Simulation summary

Q: What does TPSS give for L12 Pd3Ti (-1.2% biaxial strain in the (111) plane) (remark: doubtful: the average over energy may be far from the value at the Fermi level itself, and can even change the other way)?
A: The DOS within ~0.2 eV of EF is 0.538 states/eV per atom and the mean Fermi velocity ⟨vF⟩ is 2.149 10⁵ m/s.

Task: estimate the r2SCAN meta-GGA result for Co5Ge (space group P-3m1) (at 10 GPa).
Answer: DOS within ~0.2 eV of EF 0.910 states/eV per atom, spin polarisation of the electronic states near the Fermi level -67.07 % and maximum spin magnetic moment on a single atom 2.035 Bohr magnetons

Task: estimate the LDA+U result for rhombohedral AlCr2O6Sc (space group R3, rhombohedral) (-0.8% uniaxial strain along [0001]).
Answer: theoretical Eg 2.48 eV

In the lab, unstrained BaFeO3 (R3m) shows a volume of 13.08 Å³/atom (293 K, diffraction).
Q: What does r2SCAN meta-GGA give for cubic BaFeO3 (space group Pm-3m) (+1.2% uniaxial strain along [111])?
A: The V/N is 12.3 Å^3/atom.

In experiments on W5Si3 (I4/mcm) at ambient pressure, the band gap is 0 eV (a metal, no gap).
Q: What does HSE06 hybrid DFT give for tetragonal W5Si3 (pentatungsten trisilicide) (space group I4/mcm, tetragonal) (at 6 GPa)?
A: The theoretical Eg is 0.00 eV.

Q: What does r2SCAN meta-GGA give for HfZr2Hg3 (space group I4/mmm) (on the lattice of HfZr2Zn3)?
A: The mean distance to the closest neighbouring atom is 2.856 Å and the ⟨d⟩ from the Hg site to its 8 NNs is 2.865 Å.

Q: What does PET-OMAD-S (machine-learned potential) give for tetragonal SeSn3Te2 (space group I4/mmm, tetragonal)?
A: The lowest zone-center optical phonon frequency (negative if imaginary) is -52.65 cm-1.

Q: What does HSE06 hybrid DFT give for hexagonal GaU (space group P-6m2, hexagonal) (remark: doubtful)?
A: The magnetic moment per atom is 1.09 μB/atom.

Q: What does MACE-MPA-0 (machine-learned potential) give for cubic AlPd3 (space group Pm-3m, cubic)?
A: The V/N is 15.0 Å^3/atom.

Task: estimate the DFT (PBEsol) result for TiCo6Si5 (space group Cmmm) (at 6 GPa).
Answer: DOS within ~0.4 eV of EF 0.746 states/eV per atom and maximum spin magnetic moment on a single atom 0.000 Bohr magnetons

Task: estimate the DFT (PBEsol) result for tetragonal AlFeNi5 (space group P4/mmm, tetragonal) (remark: not the ground state).
Answer: V/N 11.7 Å^3/atom

Q: What does r2SCAN+D3(BJ) give for trigonal S2Te4Ti3 (space group P3m1, trigonal)?
A: The DOS within ~0.2 eV of EF is 0.397 states/eV per atom.

Q: What does HISS give for tetragonal Ag7Mo (space group I4/mmm, tetragonal) (remark: not the ground state)?
A: The DOS within ~0.4 eV of EF is 0.260 states/eV per atom and the maximum spin magnetic moment on a single atom is 3.656 Bohr magnetons.

Q: What does HSE06 hybrid DFT give for cubic Ga6Mg2N (space group Fm-3m, cubic)?
A: The E_form is 0.21 eV/atom.

Task: estimate the r2SCAN meta-GGA result for monoclinic OsRu3Se4Te4 (space group C2/m, monoclinic).
Answer: lattice parameter along the a axis 10.32 Å, cell parameter along the b axis 7.861 Å, c-axis length 7.876 Å, ρ 8.683 g/cc, mean distance to the closest neighbouring atom 2.540 Å and conventional unit cell angle β 127.8 degrees

Q: What does r2SCAN meta-GGA give for tetragonal Rh8V (space group I4/mmm, tetragonal) (at 6 GPa)?
A: The (V − V0)/V0 is -2.043 %.

Task: estimate the DFT (PBEsol) result for tetragonal CoPt3 (space group I4/mmm, tetragonal).
Answer: DOS within ~0.2 eV of EF 1.282 states/eV per atom, mean Fermi velocity ⟨vF⟩ 3.201 10⁵ m/s, spin polarisation of the electronic states near the Fermi level -19.81 %, G_VRH 103.3 GPa, E_Hill 274.4 GPa and C11 361.1 GPa

Task: estimate the DFT (PBEsol) result for tetragonal HfNbO8Zr2 (space group I4/mmm, tetragonal) (remark: doubtful: a missing or small moment may come from starting with too little spin, or none).
Answer: optical reflectance for 589 nm light 16.01 %, refractive index at 589 nm 2.333, optical extinction coefficient at a wavelength of 589 nm 0.037, refractive index at 193 nm 2.723 and optical extinction coefficient at a wavelength of 193 nm 1.129

Task: estimate the DFT (PBEsol) result for monoclinic Ba3O6PbSr2 (space group C2, monoclinic).
Answer: V/N 18.9 Å^3/atom

Task: estimate the HSE12s result for tetragonal Co3MnNi2Pt2 (space group P-4m2, tetragonal).
Answer: DOS within ~0.2 eV of EF 0.344 states/eV per atom, spin polarisation of the electronic states near the Fermi level -54.54 % and maximum spin magnetic moment on a single atom 4.149 Bohr magnetons

In the lab, SnS2 (P-3m1) at ambient pressure shows a refractive index of 2.16 (at 589 nm, least principal value).
Task: estimate the rev-vdW-DF2 result for 4H-tin disulfide (at 6 GPa).
Answer: absorption edge at α = 10 μm⁻¹ 1.981 eV, optical reflectance for 589 nm light 39.28 %, refractive index at 589 nm 4.222, optical extinction coefficient at a wavelength of 589 nm 0.739, refractive index at 193 nm 1.909 and optical extinction coefficient at a wavelength of 193 nm 2.687

Task: estimate the DFT-LDA result for orthorhombic Ba2HfOS3 (space group Immm, orthorhombic) (remark: doubtful: it includes the strain energy of another functional's geometry).
Answer: E_form -2.47 eV/atom

Task: estimate the DFT (PBEsol) result for MgTlAlTe4 (space group I-4) (on the lattice of MgInAlTe4).
Answer: G_VRH 14.66 GPa, E_Hill 37.47 GPa, C11 39.26 GPa, C12 21.99 GPa and C13 22.43 GPa

Task: estimate the TM result for tetragonal Fe4RhTi5 (space group P4/mmm, tetragonal).
Answer: magnetic moment per atom 0.05 μB/atom

Q: What does HSEsol give for MgSc2Ir (space group P4/mmm)?
A: The theoretical Eg is 0.00 eV.

Q: What does DFT (PBEsol) give for orthorhombic Ag3F6Rb (space group Cmmm, orthorhombic)?
A: The E_form is -1.43 eV/atom.

Q: What does HSE06 hybrid DFT give for tetragonal Cd2SbZr (space group I-4m2, tetragonal)?
A: The theoretical Eg is 0.00 eV.

Q: What does HSE06 hybrid DFT give for orthorhombic Mg2MnSe3 (space group Imm2, orthorhombic) (spins 120° spiral)?
A: The theoretical Eg is 3.36 eV.

Q: What does HSE06 hybrid DFT give for cubic Cs3FO4S (space group P-43m, cubic)?
A: The V/N is 23.6 Å^3/atom.

Q: What does DFT (PBEsol) give for orthorhombic Al2MoTi3 (space group Cmmm, orthorhombic) (+3% biaxial strain in the (100) plane)?
A: The DOS within ~0.4 eV of EF is 0.651 states/eV per atom, the energy relative to the unstrained structure is 22.02 meV atom⁻¹ and the avg. in-plane stress (+ = tension) is 7.353 GPa.

Q: What does r2SCAN+rVV10 give for monoclinic F2H18N2PdSn6 (space group C2/m, monoclinic)?
A: The V/N is 15.2 Å^3/atom.

When C4H5F3O3 (P-1) is measured, a = 5.863, b = 5.987, c = 9.609 Å (single crystal, 100 K, single-crystal X-ray diffraction, on the paper's own axes).
Q: What does HSE06+D3 give for triclinic C4H5F3O3 (space group P-1, triclinic) (at 6 GPa)?
A: The lattice parameter along the a axis is 5.648 Å, the cell parameter along the b axis is 5.558 Å, the c-axis length is 8.715 Å, the ρ is 2.238 g/cc, the mean distance to the closest neighbouring atom is 1.168 Å and the minimum distance from C to its nearest neighbors is 1.079 Å.